Simulation summary

MnGe (P6_3/mmc)
functional: r²SCAN
net magnetic moment μ: 1.53 μB/atom
measured: MnGe (cubic B20 (FeSi type), P213): saturation moment per atom = 1 μB (ceramic, high-field magnetisation)